## ZrTi2SnTe8 (P2/m), neutral Ti-on-Te antisite (next to 2 Ti and 1 Zr), 24-atom cell, from the pure elements
PBE+D3(BJ) results
E_form: 1.9 eV

## monoclinic VMoGe4(010) surface (P2_1/m), thickness t = 6.9 Å
r2SCAN results
WF: 4.6 eV

## tetragonal CuO(101) surface (P4_2/mmc), thickness t = 7.7 Å
PBE+D3 results
WF: 5.4 eV
expt.: CuO (tenorite, C2/c): work function 5.3 eV

## In3Ga2PAs4 (Cm), neutral In interstitial, 30-atom cell
PBEsol results
calculated E_LUMO − E_HOMO: 0.000 eV

## Al4P3As (P-4m2), Ge substituting for Al (next to 2 As and 2 P), under +1.5% of biaxial strain in the (001) plane, 12.5% Ge
LAK results
calculated widest band gap in the vicinity of the Fermi level: 1.626 eV
calculated E_LUMO − E_HOMO: 0.000 eV

## trigonal Cu2InGaO4 (P-3m1), neutral vacancy on the indium sublattice (VIn), supercell of 32 atoms
PBEsol results
mean outward displacement of first-shell atoms from the defect site: 0.121 Å
maximum host-atom displacement: 0.229 Å

## tetragonal ordered Cd0.25Mg0.75O (P-4m2), copper on the magnesium site (CuMg) (site 2 of 2), 1 of 12 replaced
MACE-MPA-0 (machine-learned potential) results
substitution energy: 4.5 eV

## hexagonal RuPt (P-6m2), neutral nitrogen interstitial (N_{i}), supercell of 36 atoms
LDA results
density of states within about 0.4 eV of the Fermi energy: 1.290 states/eV per atom

## orthorhombic Hf2TiN3(001) surface (Immm), thickness t = 14.0 Å
PBEsol results
average nearest-neighbor distance: 2.148 Å
height difference between the highest and lowest nuclei in the film: 12.31 Å
minimum nearest-neighbour distance: 2.052 Å

## trigonal GaAlNAs(11-20) surface (P3m1), thickness t = 3.6 Å
LDA results
calculated lowest direct bandgap: 2.110 eV

## IrBi2 (P21/c), (010) surface, 13.6 Å film
PBEsol results
average nearest-neighbor distance: 2.679 Å
height difference between the highest and lowest nuclei in the film: 12.40 Å
minimum nearest-neighbour distance: 2.604 Å

## tetragonal Mg3F2Br4(100) surface (I4/mmm), thickness t = 7.8 Å
PBE results
average nearest-neighbor distance: 2.277 Å
height difference between the highest and lowest nuclei in the film: 7.953 Å
minimum nearest-neighbour distance: 1.905 Å

## orthorhombic ordered Ge0.125Si0.875 (Amm2), neutral vacancy on the silicon sublattice (VSi) (site 3 of 5), 32-site supercell, μ_Si at the Si-rich limit
PBE results
remark: doubtful
E_form: 2.9 eV

## monoclinic InAlGa2As2Sb2 (Pm)
mBJ results
mh* (harmonic average over directions): 0.178 m_0

## GeSiCSn (R3m), neutral Si vacancy, 28-atom cell
AM05 results
density of states within about 0.4 eV of the Fermi energy: 0.192 states/eV per atom

## cubic AlF3, titanium on the aluminum site (TiAl), 1 of 8 replaced
PBE results
substitution energy: 1.2 eV

## orthorhombic CdCuGe(010) surface (Ima2), thickness t = 6.3 Å
PBE results
density of states within about 0.2 eV of the Fermi energy: 0.357 states/eV per atom

## stishovite (SiO2) (P42/mnm), (110) surface, 15.0 Å film
HSE06@PBE results
calculated lowest direct bandgap: 5.815 eV
expt.: bulk SiO2 (P42/mnm): optical gap 8.75 eV (single crystal, 290 K, optical absorption threshold)

## Ga2O3, (100) thin film, about 12 Å thick, with aluminum in place of the outermost gallium
PBEsol results
valence band maximum below the vacuum level: 6.8 eV

## D019 WIr3(0001) surface, thickness t = 4.4 Å
rev-vdW-DF2 results
remark: doubtful
density of states within about 0.2 eV of the Fermi energy: 1.175 states/eV per atom

## CrSi (P213), (001) surface, 9.1 Å film
PBE results
remark: doubtful
WF: 4.4 eV
expt.: CrSi (P213): work function 3.47 eV (298 K)

## 1T-PtS2 (P-3m1), sheet, 2 layers
LDA results
calculated lowest direct bandgap: 1.204 eV

## orthorhombic TiGeSi (Fdd2), zinc on the silicon site (ZnSi), 1 of 12 replaced
r2SCAN results
remark: doubtful: it includes the strain energy of another functional's geometry
substitution energy: 0.6 eV

## trigonal WCrS2Se2 (P3m1), arsenic on the sulfur site (AsS) (next to 3 Cr), 1 of 8 replaced
PBE results
remark: doubtful: it includes the strain energy of another functional's geometry
substitution energy: 1.3 eV

## Au2Cu2InSn (I4mm)
PBEsol results
heat of formation: -0.1 eV per atom

## orthorhombic Zr3SiO8 (Cmmm), antimony on the zirconium site (SbZr) (site 2 of 2), 1 of 6 replaced
optB88-vdW results
remark: doubtful
net spin magnetic moment per cell: 0.333 Bohr magnetons
largest single-site spin moment (m_max): 0.080 Bohr magnetons

## rhombohedral MgZnGaAl3O8 (R3m)
PBEsol results
electron band mass: 0.33 m_0

## tetragonal ordered Ge2.5Si0.5N4 (I-4)
MS2 results
remark: doubtful: it includes the strain energy of another functional's geometry
heat of formation: -0.2 eV per atom

## Cd2AsPSe6, neutral vacancy on the cadmium sublattice (VCd) (site 2 of 2) in a sheet, supercell of 30 atoms
LDA results
remark: doubtful
WF: 6.0 eV

## monoclinic HfPt3Se8 (P2/m), ultrathin sheet, 1 layer thick
PBE+D3(BJ) results
electron affinity (EA): 4.6 eV

## SnSi2Ge3 (P3m1), neutral Si-on-Ge antisite (next to 4 Si), 24-atom cell, from the pure elements
LDA+SOC results
remark: doubtful: it includes the strain energy of another functional's geometry
E_form: 0.1 eV

## monoclinic ordered MoS1.5Se0.5 (P2_1/m), ultrathin sheet, N = 2 layers
optB88-vdW results
calculated band-gap energy: 1.0 eV
expt.: MoS1.5Se0.5 (alloy, P63/mmc): optical gap 1.79 eV (1 layer, photoluminescence)